Calculated properties

[PET-MAD-S 1.6 (machine-learned potential)] MoNb₂ in P3̄m1: bulk modulus = 136 GPa
[PBEsol] Zr2TaNbN4 in P-6m2: lowest optical-branch frequency at the BZ center (negative for an imaginary mode) = 97.52 1/cm, 300 K lattice-scattering resistivity in the basal plane = 31.48 μΩ-cm, phonon-limited resistivity along the c axis at 300 K = 16.77 μΩ-cm, electron-phonon interaction constant lambda = 0.427, conduction-electron mean free path at 300 K = 6.043 nm
[PET-OMat-S (machine-learned potential)] beta-LiAl in Fd-3m, +1% uniaxial strain along [110]: strain energy per atom = 0.398 meV per atom, axial stress under uniaxial loading (tensile positive) = 0.794 GPa
[r2SCAN] zinc-blende InP in F-43m, at 2 GPa: theoretical E_gap = 1.20 eV [experiment: InP (zincblende, F-43m) at ambient pressure: band gap 1.41 eV (0 K)]
[PBEsol] HgMg₃Se₄ in P4̄3m: static dielectric constant ε0 = 9.8
[PBE] B1 LiCl, at 6 GPa: cell volume per atom = 14.9 Å^3/atom [experiment: LiCl (Fm-3m) at ambient pressure: volume 17.00 Å³/atom (diffraction)]
[WC] AlBAs₂ in P4̄m2 (remark: doubtful): conduction-band effective mass = 0.43 mₑ
[PBEsol] Cd₄Sr in I4/mmm: bulk modulus = 45 GPa
[PBEsol] TaW₃ in P4₂/mmc, on the lattice of W3Mo: mean nearest-neighbour distance = 2.582 Å, avg. NN distance at the Ta site (14 neighbors) = 2.922 Å
[PBEsol] AlB2-type NbB2 in P6/mmm, at 2 GPa: change in cell volume = -0.651 %
[PBEsol] RhAg₃ in P6̄m2, on the lattice of Ru3Rh: theoretical E_gap = 0.00 eV
[PET-OMat-S (machine-learned potential)] AlSb in F4̄3m, +0.75% uniaxial strain along [111]: cell volume per atom = 30.4 Å^3/atom [experiment: unstrained AlSb (F-43m): volume 28.86 Å³/atom (diffraction)]